MS-PBEl gives CuZr2N in R-3m a near-Fermi-level density of states (DOS, window half-width ≈ 0.2 eV) of 0.375 states/eV per atom and a Fermi-surface average of vF of 4.100 10⁵ m/s.
r²SCAN gives the copper niobium vanadium oxide CuNbVO₆ in P1, triclinic a net magnetic moment μ of 0.11 Bohr magnetons per atom.
r²SCAN gives intermetallic TiCuCoAl in F4̄3m, cubic (in the unit cell of TiIrCoAl) a net magnetic moment μ of 0.32 Bohr magnetons per atom.
PET-OMat-S (machine-learned potential) gives the rubidium zinc arsenide RbZnAs in P6̄m2, hexagonal a lowest zone-centre optic mode frequency (negative when imaginary) of 63.29 cm-1, a mean phonon thermal conductivity κph at a temperature of 300 K of 3.184 W/m-K, a lattice thermal conductivity perpendicular to the c axis at room temperature of 4.037 W/m-K, a c-axis lattice thermal conductivity at room temperature of 1.480 W/m-K and a κl,avg (300 K, no isotope scattering) of 3.240 W/m-K.
r²SCAN predicts that the calcium tantalum vanadium oxide CaTaVO₆ in Cm, monoclinic has a formation energy of -3.04 eV atom⁻¹.
MACE-MPA-0 (machine-learned potential) gives Li2LaAlO4 in I-42m (+1.6% biaxial strain in the (110) plane) an energy relative to the unstrained structure of 2.605 meV atom⁻¹ and an average in-plane stress (tensile positive) of 2.178 GPa.
LDA predicts that rhombohedral BaTiO3 in R3m (at 4 GPa) has an atomic volume of 12.1 Å^3/atom. In experiments on BaTiO3 (R3m) at ambient pressure, the volume is 12.84 Å³/atom (diffraction).
r²SCAN predicts that intermetallic NbCoMo₄ in Cmm2, orthorhombic (+1.6% (001) biaxial strain) (remark: without LO-TO splitting) has a highest phonon wavenumber at q = 0 (without LO–TO splitting) of 270 cm-1.
PET-OMat-S (machine-learned potential) gives the lanthanum lutetium cobalt silicide LaLuCo₂Si₂ in Imma, orthorhombic (remark: doubtful: it relaxed to a cell whose proportions differ from the given one's by over 8%) an atomic volume of 18.2 Å^3/atom.
r2SCAN+D3(BJ) gives Tl₂Ga₂Se₃Te in R3m, rhombohedral a calculated smallest direct gap of 0.321 eV.
r²SCAN gives LiCuInAlTe2S2 in P1 a formation energy of -0.80 eV atom⁻¹.
TPSS gives FeSi in Pm-3m (-2% biaxial strain in the (110) plane) (remark: doubtful: the average over energy may be far from the value at the Fermi level itself, and can even change the other way) a near-Fermi-level density of states (DOS, window half-width ≈ 0.2 eV) of 0.285 states/eV per atom.
PET-OMat-S+D3(BJ) (machine-learned potential) gives the rubidium lithium molybdenum oxide RbLiMoO₄ in I4̄, tetragonal a K0 of 23 GPa.
r²SCAN gives Sc2Zr2CoNiZn2 in I4mm a lowest zone-centre optic mode frequency (negative when imaginary) of 70.68 cm-1.
r²SCAN predicts that the barium silver nitride Ba₂AgN in R3m, rhombohedral has a formation energy of -0.45 eV atom⁻¹.
TASK predicts that W2Nb2SSe7 in P3m1 has a near-Fermi-level density of states (DOS, window half-width ≈ 0.4 eV) of 0.375 states/eV per atom.
HSE06 predicts that Heusler Co₂MnSb in Fm3̄m, cubic has a lowest zone-centre optic mode frequency (negative when imaginary) of 194.3 cm-1.
LDA gives the ruthenium niobium nitride Ru₃NbN₄ in Pm3̄m, cubic (remark: doubtful) a largest atomic spin magnetic moment of 0.000 Bohr magnetons.
GGA-PBEsol gives Al₂BPAs₂ in P3m1, trigonal (+0.5% (0001) biaxial strain) an atomic volume of 19.1 Å^3/atom.
HSE06 gives SrNi₂B₂N in I4/mmm, tetragonal a near-Fermi-level density of states (DOS, window half-width ≈ 0.2 eV) of 0.339 states/eV per atom, a Hill shear modulus of 79.46 GPa, a VRH Young's modulus of 202.8 GPa, a C11 of 214.4 GPa, a C12 of 141.8 GPa and a C13 of 93.17 GPa.
HSE12s gives intermetallic TiAl in Pnma, orthorhombic a near-Fermi-level density of states (DOS, window half-width ≈ 0.4 eV) of 0.436 states/eV per atom.
LDA gives Nb2Ru3Sn2 in R3m (remark: doubtful: the gap is so narrow that the bands may be crossed or inverted) a calculated smallest direct gap of 0.553 eV.
GGA-PBEsol predicts that the niobium titanium silicide NbTi₃Si₄ in Pm, monoclinic has an atomic volume of 14.6 Å^3/atom.
r²SCAN gives BaSb2O6 in P4/mmm (+2% biaxial strain in the (001) plane) an a-axis lattice constant of 4.027 Å, a lattice parameter c of 7.985 Å, a calculated density of 6.116 g/cm^3, a mean distance to the closest neighbouring atom of 2.070 Å, a minimum first-shell distance around Sb of 1.889 Å and a maximum distance from Sb to its first-shell neighbors of 2.103 Å.